## CdSn2O2Br2 (C2/m)
DD-r2SCANH results
calculated smallest direct gap: 3.384 eV

## AuCu2Ag (P4/mmm)
hybrid DFT (HSE06) results
elastic Debye temperature: 220.8 K

## BaSrSc2F10 (C2)
hybrid DFT (HSE06) results
volume: 18.2 Å³/atom

## Pd2Ni13 (P-1), fixed Pd2Cu13 cell
DFT-PBEsol results
net magnetic moment: 0.62 μB/atom

## Zn3CdGa2N2O4 (P1), -0.75% strain applied along the [100] axis
DFT (r2SCAN) results
lattice constant a: 5.281 Å
lattice constant b: 5.651 Å
lattice constant c: 5.707 Å
density: 6.043 g/cm³
mean distance to the nearest neighbour: 1.940 Å
shortest distance from N to its first shell of neighbours: 1.878 Å

## In3ScO6 (R-3), [11-20], [0001] shear strain component = +1.8%
DFT-PBEsol results
calculated smallest direct gap: 2.149 eV

## carbon diselenide (CSe2) (P42/mnm)
r2SCAN+D3(BJ) results
calculated smallest direct gap: 2.481 eV

## RuCo4 (I4/m)
TASK results
density of states within about 0.2 eV of the Fermi level: 0.764 states/eV per atom
spin polarisation near the Fermi level: -66.54 %
largest spin moment on one atom: 1.898 μB

## C8H10N2O6 (P1), +1.2% uniaxial strain along [100]
rVV10 results
volume: 9.1 Å³/atom
experiment: unstrained C8H10N2O6 (P1): volume 9.63 Å³/atom (293 K, diffraction)

## Al5NPAs3 (R3m), pressure: 3 GPa
PET-MAD-S 1.6 (machine-learned potential) results
volume: 19.1 Å³/atom

## TlI-type tin monosulfide, +2% isotropic strain within the (010) plane
DFT-PBEsol results
calculated smallest direct gap: 0.457 eV
experiment: unstrained SnS (α, orthorhombic): smallest direct gap 1.3 eV

## RbHg4P3 (R-3m)
hybrid DFT (HSE06) results
density of states within about 0.2 eV of the Fermi level: 0.047 states/eV per atom

## Cd3In (Pm-3m), +0.8% isotropic strain within the (001) plane
DFT (r2SCAN) results
remark: doubtful
energy relative to the unstrained cell: 0.027 meV/atom

## yttrium disilicate (Y2Si2O7) (Fd-3m)
DFT (r2SCAN) results
hole mass (harmonic mean over directions): 1.486 m_e

## Li2InGaSe2Te2 (P1)
hybrid DFT (HSE06) results
calculated smallest direct gap: 1.169 eV

## La2PdCuSi4 (Amm2)
DFT (r2SCAN) results
density of states within about 0.2 eV of the Fermi level: 0.269 states/eV per atom